Calculated properties

DFT-LDA run on PbGeSi2O8 [C2/m] finished: electron effective mass = 0.26 m_e
LAK run on LiGaO2 [P4/mmm], -0.8% uniaxial strain along [001] finished: volume = 8.5 Å³/atom [lab value: unstrained LiGaO2 (Pna21): volume = 10.75 Å³/atom (diffraction)]